{"compound": "PtIn₂", "space_group": "#225", "system": "-2% biaxial strain in the (001) plane", "method": "PBEsol", "lowest optical phonon at the zone centre (negative if imaginary) [cm⁻¹]": 131.1}
{"compound": "Mn2FeCo3Ni6", "space_group": "Pmm2", "method": "MACE-MPA-0 (machine-learned potential)", "shear modulus (Hill average) [GPa]": 96.69, "Young's modulus (Hill average) [GPa]": 246.6, "Poisson's ratio (Hill average)": 0.275, "longitudinal speed of sound in a polycrystal [km/s]": 6.064, "transverse speed of sound in a polycrystal [km/s]": 3.378, "elastic Debye temperature [K]": 498.4}
{"compound": "ordered PtS₀.₅Se₀.₂₅Te₁.₂₅", "space_group": "#156", "method": "rev-vdW-DF2", "density of states within about 0.4 eV of the Fermi level [states/eV per atom]": 0.511}
{"compound": "molybdenum diselenide", "system": "nanosheet", "method": "HSE06", "electron affinity [eV]": 3.64}
{"compound": "Co₂AgPd", "space_group": "#187", "system": "-1.6% uniaxial strain along [1-100]", "method": "PBE", "lattice constant a [Å]": 2.673, "lattice constant c [Å]": 26.61, "density [g/cm³]": 9.933, "mean distance to the nearest neighbour [Å]": 2.648, "shortest distance from Pd to its first shell of neighbours [Å]": 2.626, "longest distance from Pd to its first shell of neighbours [Å]": 2.721}
{"compound": "mercurous bromide", "space_group": "#139", "system": "+3.38% shear strain between [110] and [001]", "method": "r2SCAN+D3(BJ)", "theoretical band gap [eV]": 2.18}
{"compound": "MnNi₃O₄", "space_group": "#10", "system": "+2% biaxial strain in the (001) plane", "method": "r2SCAN", "net magnetic moment [μB per atom]": 0.00}
{"compound": "ordered Sn₀.₅Ge₀.₅O₂", "space_group": "#65", "system": "-1% biaxial strain in the (001) plane", "method": "PBE", "lattice constant a [Å]": 6.462, "lattice constant b [Å]": 6.579, "lattice constant c [Å]": 3.108, "density [g/cm³]": 6.418, "mean distance to the nearest neighbour [Å]": 1.942, "shortest distance from O to its first shell of neighbours [Å]": 1.889}
{"compound": "Hf₂Au", "space_group": "#139", "method": "SevenNet-l3i5 (machine-learned potential)", "lowest optical phonon at the zone centre (negative if imaginary) [cm⁻¹]": 73.69}
{"compound": "NaSb", "space_group": "#216", "method": "PET-OMat-S (machine-learned potential)", "volume [Å³ per atom]": 46.7, "measured": "NaSb (P21/c): volume 29.80 Å³/atom (diffraction)"}
{"compound": "Na2Nb3S6Te", "space_group": "P-62m", "method": "PET-OMAD-S (machine-learned potential)", "remark": "without LO-TO splitting", "highest zone-center phonon frequency [cm⁻¹]": 420}
{"compound": "ordered CsPbCl₁.₅Br₁.₅", "space_group": "#115", "method": "PBEsol", "remark": "without LO-TO splitting", "highest zone-center phonon frequency [cm⁻¹]": 213}
{"compound": "chalcopyrite MgSiN2", "space_group": "I-42d", "method": "GW (G0W0 from PBE)", "theoretical band gap [eV]": 4.89, "measured": "MgSiN2 (Pna21): band gap 5.6 eV (X-ray emission and absorption)"}
{"compound": "Ba₂HfPbO₆", "space_group": "#123", "system": "+2% biaxial strain in the (001) plane", "method": "PET-MAD-S 1.6+D3(BJ) (machine-learned potential)", "remark": "without LO-TO splitting", "highest zone-center phonon frequency [cm⁻¹]": 733}
{"compound": "ordered YGa₁.₅Al₀.₅N₃", "space_group": "#8", "method": "r2SCAN", "theoretical band gap [eV]": 2.07}
{"compound": "In₂CO", "space_group": "#227", "method": "PBE", "formation energy [eV per atom]": 0.10}
{"compound": "β-InSe", "space_group": "P63/mmc", "method": "LDA (VWN)", "theoretical smallest direct gap [eV]": 0.158, "measured": "band gap 1.34 eV (as the energy of the lowest free exciton, at 17 K, by optical absorption, on a single crystal)"}
{"compound": "MoReSe4", "system": "sheet", "method": "LDA", "remark": "doubtful: it includes the strain energy of another functional's geometry", "formation energy [eV per atom]": -0.40}
{"compound": "YbMg₂Bi₂", "space_group": "#164", "system": "-2.4% biaxial strain in the (0001) plane", "method": "HSE06", "remark": "4f levels left out", "theoretical smallest direct gap [eV]": 1.078, "measured": "unstrained YbMg2Bi2 (P-3m1): band gap 0.3 eV (powder, thermal gap from Arrhenius fit of intrinsic resistivity)"}
{"compound": "WZrSeTe3", "space_group": "P3m1", "system": "-2.25% uniaxial strain along [1-100]", "method": "rev-vdW-DF2", "volume [Å³ per atom]": 26.3}
{"compound": "Ga₃PSb₂", "space_group": "#156", "method": "AM05", "density of states within about 0.2 eV of the Fermi level [states/eV per atom]": 0.040}
{"compound": "In₂Ag₃Bi₂", "space_group": "#12", "method": "PBE", "remark": "doubtful", "mean distance to the nearest neighbour [Å]": 2.984, "lattice constant a [Å]": 6.152, "lattice constant b [Å]": 3.522, "lattice constant c [Å]": 16.00, "β of the conventional cell [°]": 97.13, "mean distance from the Bi site to its 6 nearest neighbours [Å]": 3.093}
{"compound": "ordered MgIn₀.₅Al₁.₅O₄", "space_group": "#166", "method": "PBEsol", "remark": "doubtful", "hole mass (harmonic mean over directions) [m_e]": 1.721}
{"compound": "ordered Ga₀.₅Al₀.₅N", "space_group": "#156", "method": "PBEsol", "lattice constant a [Å]": 3.147, "lattice constant c [Å]": 10.19, "density [g/cm³]": 4.741, "mean distance to the nearest neighbour [Å]": 1.911}
{"compound": "ordered Ge₀.₁₂₅Si₀.₈₇₅C", "space_group": "#156", "system": "+1% uniaxial strain along [0001]", "method": "PBEsol", "mean electron effective mass [electron masses]": 0.36}
{"compound": "FeCoPt", "space_group": "I4mm", "method": "PET-OMat-S (machine-learned potential)", "lowest optical phonon at the zone centre (negative if imaginary) [cm⁻¹]": 115.4}
{"compound": "GaBC", "space_group": "P-6m2", "method": "PBE", "lattice constant a [Å]": 2.749, "lattice constant c [Å]": 4.995, "density [g/cm³]": 4.700, "mean distance to the nearest neighbour [Å]": 1.975}
{"compound": "hexagonal close-packed platinum", "method": "GFN1-xTB (tight binding)", "remark": "doubtful: it relaxed to a cell whose proportions differ from the given one's by over 8%", "volume [Å³ per atom]": 17.7, "measured": "Pt (Fm-3m): volume 15.09 Å³/atom (diffraction)"}
{"compound": "LaFeGe", "space_group": "#189", "method": "PBEsol", "volume [Å³ per atom]": 20.7}
{"compound": "WTiCSi", "space_group": "R3m", "method": "PBE", "volume [Å³ per atom]": 13.1}
{"compound": "In3P2As", "space_group": "Pmm2", "system": "+1% biaxial strain in the (001) plane", "method": "PBEsol", "energy relative to the unstrained cell [meV/atom]": 1.345, "mean in-plane stress, positive in tension [GPa]": 0.817}
{"compound": "Hf3ZrO8", "space_group": "P-1", "system": "P-1 order with 46% unlike pairs", "method": "PBEsol", "density [g/cm³]": 9.182, "mean distance to the nearest neighbour [Å]": 2.070, "lattice constant a [Å]": 6.680, "lattice constant b [Å]": 7.252, "lattice constant c [Å]": 7.262}